| Crystal | Space group | Case | Method | Remark | Result | measured |
|---|---|---|---|---|---|---|
| yttrium monoselenide | Fm-3m | same cell size and shape as YS | DFT (PBEsol) | - | electrons' mean free path at 300 K 6.203 nm | - |
| SrMg3O4 (strontium magnesium oxide) | Pm-3m | - | SevenNet-l3i5+D3(BJ) (machine-learned potential) | - | shear modulus (Hill average) 83.82 GPa; Young's modulus (Hill average) 202.9 GPa; Poisson's ratio (Hill average) 0.210; longitudinal speed of sound in a polycrystal 7.635 km/s; transverse speed of sound in a polycrystal 4.624 km/s; elastic Debye temperature 666.7 K | - |
| TiSiC2 | R3m | - | r2SCAN meta-GGA | - | hole mass (harmonic mean over directions) 1.365 m_e | - |
| Al3AsSb2 | I-4m2 | - | DFT (PBEsol) | - | electron effective mass 0.13 electron masses | - |
| ordered Ga0.25Al0.75As | P-43m | same cell size and shape as InAl3As4 | HSE06 hybrid DFT | - | calculated band gap 1.72 eV | unstrained Ga0.25Al0.75As (alloy, F-43m): band gap = 2.0 eV (300 K, indirect, Schottky barrier photoresponse) |
| lithium nitrate | R-3c | +0.8% (0001) biaxial strain | PBE+D4 | - | volume 10.0 Å³ per atom | - |
| AlBaGeH | P3m1 | [0001] axis strained uniaxially by -0.8% | SevenNet-0 (machine-learned potential) | - | volume 22.0 Å³ per atom | unstrained AlBaGeH (P3m1): volume = 21.32 Å³/atom (300 K, diffraction) |
| LiF | Fm-3m | - | PET-OMAD-S (machine-learned potential) | without LO-TO splitting | highest zone-center phonon 288 cm⁻¹ | highest zone-centre phonon = 305.2 cm⁻¹ |
| ScYAlN3 (scandium yttrium aluminum nitride) | P3m1 | - | DFT (PBEsol) | - | lowest optical phonon at the zone centre (negative if imaginary) 147.4 cm⁻¹ | - |
| Cu2InAlO4 (copper indium aluminum oxide) | R-3m | - | PET-OMat-S+D3(BJ) (machine-learned potential) | - | bulk modulus 145 GPa | - |
| Hf2ZrC3 (hafnium zirconium carbide) | I4/mmm | - | DFT-LDA | - | formation energy -0.99 eV per atom | - |
| Li-Mg compound Li5Mg3 | Cmmm | - | DFT-LDA | - | volume 19.0 Å³ per atom | - |
| La4AsP3 | Pm-3m | - | DFT (PBEsol) | - | transverse speed of sound in a polycrystal 2.849 km/s; elastic Debye temperature 313.5 K | - |
| Ti-W-Ru-Ir compound TiWRuIr | P4mm | - | r2SCAN meta-GGA | - | formation energy -0.23 eV per atom | - |
| AuCu3-type YIn3 | Pm-3m | +1.5% biaxial strain in the (001) plane, other dimensions held | DFT (PBEsol) | - | density of states within about 0.2 eV of the Fermi level 0.446 states/eV per atom; mean Fermi velocity 7.329 10⁵ m/s; Drude plasma energy (mean over directions) 6.314 eV; Drude plasma energy (in the basal plane) 6.174 eV; Drude plasma energy (along c) 6.586 eV; resistivity times mean free path, ρλ (mean over directions) 11.28 10⁻¹⁶ Ω m² | - |
| Ir-Cu compound IrCu | P-6m2 | - | DFT (PBEsol) | - | bulk modulus 267 GPa | - |